Computed values

Compound	Symmetry	System	Theory	Remark	Result	lab value
Pb4S3Se	Pm	-	DFT-PBEsol	-	ΔEf -0.53 eV atom⁻¹	-
GeSi7	Cmm2	at 4.5 GPa	GFN1-xTB (tight binding)	-	atomic volume 22.2 A^3/atom	-
Sn2CSi	P2_1/m	-	optB86b-vdW	doubtful: it includes the strain energy of another functional's geometry	ΔEf 0.47 eV atom⁻¹	-
Al	Fm-3m	-	RPBE	-	density of states within about 0.2 eV of the Fermi energy 0.399 states/eV per atom; average vF 15.03 10⁵ m/s; G_VRH 30.61 GPa; E_VRH 81.02 GPa; C11 111.2 GPa; C12 59.12 GPa	shear modulus 26 GPa (typical value), Young's modulus 68.9 GPa (fcc, 298 K), C11 106.43 GPa (fcc, single crystal, 300 K, adiabatic), C12 61 GPa (fcc, single crystal, 298 K)
rock-salt LaP	Fm-3m	-2.4% biaxial strain in the (001) plane	DFT-r2SCAN	-	energy difference ΔE with respect to the unstrained lattice 21.00 meV/atom; average in-plane stress (tensile positive) -5.228 GPa	-
Pd3Pt3Si2	Pmmm	-	DFT-PBEsol	-	atomic volume 14.1 A^3/atom	-
Ca2Cu6P5	I4/mmm	-	DFT-PBE	-	unit cell dimension a 4.015 angstrom; c 24.64 angstrom; mass density 5.153 g/cm³; mean NN distance 2.448 angstrom; distance from calcium to the closest atom in its first coordination shell 3.035 angstrom; largest Ca–ligand distance in the first coordination shell 3.195 angstrom	a = 4.015, c = 24.657 Å
magnesium oxide	P6_3/mmc	-	DFT (LDA)	-	atomic volume 16.5 A^3/atom	MgO (Fm-3m): volume 9.34 Å³/atom (diffraction)
Li4SnSiP4	Amm2	-	DFT-PBEsol	-	atomic volume 18.0 A^3/atom	-
YScAl2N4	Pmmm	-	AM05	-	hole conductivity effective mass (directional harmonic mean) 0.288 m_0	-
Zr5AlSb3	P6_3/mcm	-	SevenNet-l3i5 (machine-learned potential)	-	atomic volume 21.4 A^3/atom	-
Pd5In3	Pbam	(010) biaxial strain, ε = -0.5%	DFT-PBE	-	largest Pd–ligand distance in the first coordination shell 3.433 angstrom; out-of-plane strain ε⊥ for the (010) orientation 0.493 %	-